First-principles data

Compound & Space group & System & Theory & Remark & Result & expt. \\
\hline
MgCd$_2$HgSe$_4$ & I$\bar{4}$2m, tetragonal & (001) biaxial strain, ε = +2.4% & DD-r2SCANH & - & calculated min. direct gap 1.757 eV & - \\
monoclinic indium tantalate & - & - & DFT-LDA & - & V/N 11.7 Å3/atom & volume 11.98 Å³/atom (diffraction) \\
CsKBiF$_6$ & P3m1, trigonal & - & GGA-PBEsol & - & formation energy per atom -2.44 eV/atom & - \\
RbKTl2S2 & Pm & - & GGA-PBEsol & - & V/N 32.1 Å3/atom & - \\
CdHg4Zn3S8 & R3m & - & GGA-PBEsol & - & Voigt–Reuss–Hill shear modulus 20.26 GPa; E$_{Hill}$ 55.05 GPa; elastic tensor component C$_{11}$ 92.03 GPa; elastic tensor component C$_{12}$ 46.90 GPa; elastic tensor component C$_{13}$ 48.04 GPa & - \\
HgPb$_3$Se$_4$ & P$\bar{4}$3m, cubic & - & r2SCAN+rVV10+SOC & doubtful: the cell and its end members may not have kept one structure & excess enthalpy over a mechanical mixture of F$\bar{4}$3m HgSe and F$\bar{4}$3m PbSe 34.73 meV per atom & - \\
CuCNSe & R3m, rhombohedral & - & GGA-PBEsol & - & V/N 19.2 Å3/atom & - \\
Sc$_4$As$_3$S & Cmmm, orthorhombic & using the Sc$_4$As$_3$Se cell parameters & HSE & without LO-TO splitting & maximum zone-center phonon frequency (no LO-TO splitting) 282 cm^-1 & - \\
Mg$_2$In$_3$GaO$_8$ & R$\bar{3}$m, rhombohedral & (11$\bar{2}$0) biaxial strain, ε = -3.6% & r²SCAN & - & unit-cell parameter a 6.138 Å; lattice parameter c 14.57 Å; ρ$_{calc}$ 5.993 g/cm3; average distance from each atom to its closest neighbor 2.012 Å; d$_{min}$(O–first shell) 1.919 Å; maximum first-shell bond length around oxygen 2.170 Å & - \\
SbNS$_2$F$_6$ & C2/m, monoclinic & - & r2SCAN+D3(BJ) & - & lowest optical phonon frequency at Γ (imaginary shown as negative) 56.49 cm^-1 & - \\
Mg$_2$Cd$_2$HgS$_5$ & Imm2, orthorhombic & - & MACE-MPA-0 (machine-learned potential) & without LO-TO splitting & maximum zone-center phonon frequency (no LO-TO splitting) 330 cm^-1 & - \\
CaIn$_2$Se$_4$ & I422, tetragonal & - & PET-OMAD-S (machine-learned potential) & - & formation energy per atom -0.88 eV/atom & - \\
Cr$_2$Ru & Fd$\bar{3}$m, cubic & - & HSE & - & electronic density of states near the Fermi level (within about 0.4 eV) 0.593 states/eV per atom & - \\
rhombohedral lanthanum ferrite & - & - & CHGNet 0.3.0 (machine-learned potential) & - & V/N 12.5 Å3/atom & LaFeO3 (Pnma): volume 12.11 Å³/atom (diffraction) \\
Sr3Au2Mg2P4 & P-3m1 & - & HSE & - & incompressibility 65 GPa & - \\
Cu$_2$In$_2$S$_3$Te & C2, monoclinic & - & rev-vdW-DF2 & doubtful: it includes the strain energy of another functional's geometry & formation energy per atom -0.46 eV/atom & - \\
Cu$_{10}$SnGe & C2/m, monoclinic & under an applied pressure of 6 GPa & GGA-PBEsol & - & calculated energy band gap 0.00 eV & - \\
platinum trifluoride & R$\bar{3}$c, rhombohedral & - & DFT-LDA & - & electronic density of states near the Fermi level (within about 0.4 eV) 0.590 states/eV per atom & - \\
D023 Pd$_3$In & - & [001] axis strained uniaxially by +2% & r2SCAN+SOC & - & electronic density of states near the Fermi level (within about 0.2 eV) 0.322 states/eV per atom; energy difference ΔE with respect to the unstrained lattice 1.428 meV per atom; uniaxial normal stress (compression negative) 1.439 GPa & - \\
Sr$_2$Ni$_2$Ru$_2$Si$_3$Ge & C2, monoclinic & under biaxial strain of +1.5% in the (001) plane, other dimensions fixed & HSE & - & electronic density of states near the Fermi level (within about 0.2 eV) 0.250 states/eV per atom; energy difference ΔE with respect to the unstrained lattice 5.025 meV per atom; avg. in-plane stress (+ = tension) 2.887 GPa & - \\
HfMo$_2$TiN$_2$ & Pm, monoclinic & - & HSE & - & V/N 12.5 Å3/atom & - \\
LaLuO3 & Pmn21 & - & MVS & - & directional harmonic mean hole mass ⟨1/m$_h$*⟩⁻¹ 3.402 m_e & - \\
SrCaAu$_2$As$_2$ & Imm2, orthorhombic & - & optPBE-vdW & - & incompressibility 58 GPa & - \\
Rb3BAs2 & C2/c & - & SevenNet-0 (machine-learned potential) & doubtful: it relaxed to a cell whose proportions differ from the given one's by over 8% & V/N 36.7 Å3/atom & volume 34.62 Å³/atom (diffraction) \\